Calculated properties

HSE06 run on Rb3NaBe2F8 (P-3m1), neutral Na interstitial, 28-atom cell finished: calculated maximum bandgap in the neighbourhood of the Fermi energy = 7.843 eV, calculated HOMO-LUMO gap = 0.000 eV
HSE06 run on InGa2P2Sb (Cm), neutral Ga vacancy (next to 2 P and 2 Sb), 36-atom cell finished: calculated maximum bandgap in the neighbourhood of the Fermi energy = 0.427 eV, calculated HOMO-LUMO gap = 0.000 eV
r2SCAN+rVV10 run on Ca2SbAt (#166), Br substitutional on At, site fraction 1/7 finished: calculated maximum bandgap in the neighbourhood of the Fermi energy = 1.551 eV, calculated HOMO-LUMO gap = 1.551 eV
r²SCAN run on chalcopyrite magnesium silicon arsenide (#122), Te substitutional on Si, site fraction 1/8 finished: calculated maximum bandgap in the neighbourhood of the Fermi energy = 0.532 eV, calculated HOMO-LUMO gap = 0.250 eV [expt.: undoped MgSiAs2 (I-42d): optical gap 1.83 eV (at an unstated temperature)]
r²SCAN run on BaTiN2 (#129), vanadium substitutional on Ti, site fraction 1/8 (remark: doubtful: the moment doesn't fit the electron count, so bands are partly filled on this k-mesh) finished: calculated maximum bandgap in the neighbourhood of the Fermi energy = 0.502 eV, calculated HOMO-LUMO gap = 0.000 eV
HISS run on C40 chromium disilicide finished: calculated maximum bandgap in the neighbourhood of the Fermi energy = 1.846 eV, calculated HOMO-LUMO gap = 1.846 eV [expt.: band gap 0.3 eV (approximate)]
SCAN+rVV10 run on YAgZrS4 (Imma), Se substituting for S (next to 1 Ag, 2 Y and 1 Zr), 1 in 16 finished: calculated maximum bandgap in the neighbourhood of the Fermi energy = 0.828 eV, calculated HOMO-LUMO gap = 0.828 eV
RS-DDH run on Mg2AsPO7 (#8), neutral O-site vacancy (site 5 of 5), 55-atom supercell finished: calculated maximum bandgap in the neighbourhood of the Fermi energy = 6.993 eV, calculated HOMO-LUMO gap = 6.993 eV